| Compound | Symmetry | Case | experiment | Method | Remark | Result |
|---|---|---|---|---|---|---|
| tetragonal Cu$_4$SbAs | P4mm | +2.25% (001) biaxial strain | - | LAK | - | density of states within about 0.2 eV of the Fermi level 0.327 states/eV per atom; energy relative to the unstrained cell 5.983 meV/atom; mean in-plane stress, positive in tension 3.091 GPa |
| wurtzite zinc monoselenide | - | +1.2% (10-10) biaxial strain | unstrained ZnSe (zinc blende, F-43m): highest zone-centre phonon 205 cm⁻¹ (powder, 300 K, Raman scattering) | PBE | without LO-TO splitting | top optical phonon 195 cm-1 |
| B2 TiRu | - | uniaxially strained by +1% along [001] | - | LDA | - | density of states within about 0.2 eV of the Fermi level 0.272 states/eV per atom; mean Fermi velocity 6.742 10⁵ m/s; energy relative to the unstrained cell 1.558 meV/atom; uniaxial stress, positive in tension 3.603 GPa |
| trigonal Ga$_4$TeSe$_2$S | P3m1 | -1.5% (0001) biaxial strain | - | PBE+D3(BJ) | - | strain normal to the (0001) plane 1.010 % |
| trigonal TiSiC$_2$ | P3m1 | +1% (0001) biaxial strain | - | PBE | - | strain normal to the (0001) plane -1.161 % |
| cubic TiPtSi | F-43m | - | - | PBEsol | - | density 9.014 g/cm³; mean distance to the nearest neighbour 2.531 Å; lattice constant a 5.845 Å; mean distance from the Ti site to its 4 nearest neighbours 2.531 Å |
| trigonal B$_2$AlP$_2$As | P3m1 | +2.4% axial strain along [0001] at fixed cross-section | - | PBE+D3 | - | lowest optical phonon at the zone centre (negative if imaginary) 108.5 cm⁻¹ |
| SnSiO4 | P63 | - | - | PBE | - | mean electron mass 0.57 m_e |